DFT results

At the GGA-PBEsol level, orthorhombic HgS [Pmmn, #59] (at the lattice parameters of HgSe) shows a calculated bandgap of 0.2 eV. In the lab, unstrained HgS (P3221) shows a band gap of 2.0 eV. At the LAK level, cubic TaPt3 [Pm-3m, #221] shows a density of states within about 0.2 eV of the Fermi energy of 1.216 states/eV per atom and a mean Fermi speed of 2.567 10⁵ m/s. At the GGA-PBEsol level, GaAlB2As4 [Cm] shows a wavenumber of the lowest-lying optical phonon at the Brillouin zone centre (negative if imaginary) of 67.78 cm⁻¹. At the r²SCAN level, Cs2PdTe2 [Immm] shows a hole eff. mass (directional harmonic avg.) of 0.790 m_0. According to r²SCAN+rVV10, TiHfSSe3 [P3m1] (at 1 GPa) has a relative volume variation of -2.842 %. According to HSE06, Mg2Hg2S3Se [R3m] (on the lattice of Mg2Cd2S3Se) (remark: without LO-TO splitting) has a highest optical phonon frequency at Γ of 368 cm⁻¹. At the PBEsol on HSE06 bands with spin–orbit coupling level, tetragonal Cd3WN4 [I-42m, #121] shows a direction-averaged μe at 300 K of 55.19 cm² V⁻¹ s⁻¹, a basal-plane electron mobility at 300 K of 56.17 cm² V⁻¹ s⁻¹ and a c-axis electron mobility at 300 K of 53.22 cm² V⁻¹ s⁻¹. According to r²SCAN0, bct Si [I4/mmm] has a calculated lowest direct bandgap of 1.748 eV. Measurements on Si (Fd-3m) find a smallest direct gap of 3.4 eV (300 K). At the GW (G₀W₀@PBE) level, tetragonal AuCu2PS4 [I-42m, #121] shows a calculated bandgap of 1.4 eV. According to GGA-PBEsol, monoclinic Al3InS4Se2 [Cm, #8] has a calculated bandgap of 2.1 eV. According to r²SCAN, tetragonal BaRhGa [P4/nmm, #129] (at the lattice parameters of SrRhGa) has a calculated bandgap of 0.0 eV. At the HSE06 level, orthorhombic TaB [Cmcm, #63] (uniaxial [001] strain of +1.5%) (remark: without LO-TO splitting) shows a highest optical phonon frequency at Γ of 594 cm⁻¹. At the r²SCAN level, In2O3 [P63/mmc] (at 4 GPa) shows a calculated lowest direct bandgap of 1.814 eV. Measurements on In2O3 (Ia-3) find an optical gap of 3.75 eV (direct, undoped). According to HSE06+D3(BJ), Nb2S [P4/nmm] has an atomic volume of 16 Å³ per atom. According to HISS, orthorhombic BaSrAg4 [Immm, #71] has a density of states within about 0.2 eV of the Fermi energy of 0.335 states/eV per atom. According to GGA-PBEsol, Be2Zn2SeS3 [Cm] has a ⟨ε∞⟩ of 5.979 and a zero-frequency electronic refractive index (directional average) of 2.445. At the GGA-PBEsol level, tetragonal Zn2SSe [P-4m2, #115] shows a ΔE relative to P3m1 of -5.78 meV atom⁻¹. According to r²SCAN, CaRhO6I [P312] has a static dielectric constant of 9. According to r²SCAN+D3(BJ)+SOC, orthorhombic Cd2HgZnTe3S [Pmm2, #25] has an atomic volume of 30 Å³ per atom. According to HSE06+D3, orthorhombic Sc2SeSCl2 [Pmm2, #25] has an atomic volume of 25 Å³ per atom. According to HSEsol, tetragonal TaCuGeSi [P4/nmm, #129] (at the lattice parameters of HfCuGeSi) has a density of states within about 0.2 eV of the Fermi energy of 0.202 states/eV per atom. According to r²SCAN, rhombohedral CsAg2RhF6 [R-3, #148] has a wavenumber of the lowest-lying optical phonon at the Brillouin zone centre (negative if imaginary) of 41.02 cm⁻¹, a ⟨ε∞⟩ of 2.908, a zero-frequency electronic refractive index (directional average) of 1.705 and a birefringence (ne − no) of -0.021. According to PET-OMat-S (machine-learned potential), Y2AgCu3 [P4mm] has a K0 of 80 GPa. According to HSE06, tetragonal Ni6SiGa [P4/mmm, #123] (remark: doubtful: the average over energy may be far from the value at the Fermi level itself, and can even change the other way) has a density of states within about 0.2 eV of the Fermi energy of 0.155 states/eV per atom. At the MS-B86bl level, hexagonal TiRu6P4 [P-6m2, #187] shows an atomic volume of 13 Å³ per atom. According to HSE06, MgYAu2Cd2 [P-3m1] (+1% biaxial strain in the (0001) plane) has an atomic volume of 22 Å³ per atom. At the r²SCAN level, tetragonal CuAlI4 [I-4, #82] shows a lattice parameter along the a axis of 6.307 Å, a cell length c of 11.42 Å, a ρ_calc of 4.373 g/cm³ and a ⟨dNN⟩ of 2.572 Å. According to SevenNet-l3i5 (machine-learned potential), orthorhombic WAlSeS3 [Amm2, #38] has a maximum zone-centre vibrational frequency of the computational cell of 446.5 cm⁻¹. At the GGA-PBEsol level, AgCu2InS4 [I-42m] shows an atomic volume of 20 Å³ per atom. At the GGA-PBEsol level, CsLiCu2Br4 [I222] (+1% uniaxial strain along [100], other dimensions held) shows an E_strained − E_unstrained of 0.189 meV atom⁻¹ and an applied uniaxial stress (σ > 0 for tension) of 0.194 GPa. According to r²SCAN+D3(BJ)-ATM, ScInNb2S8 [P2] has an atomic volume of 21 Å³ per atom. According to GGA-PBEsol, trigonal CaAg2Se2 [P-3m1, #164] has a K0 of 61 GPa.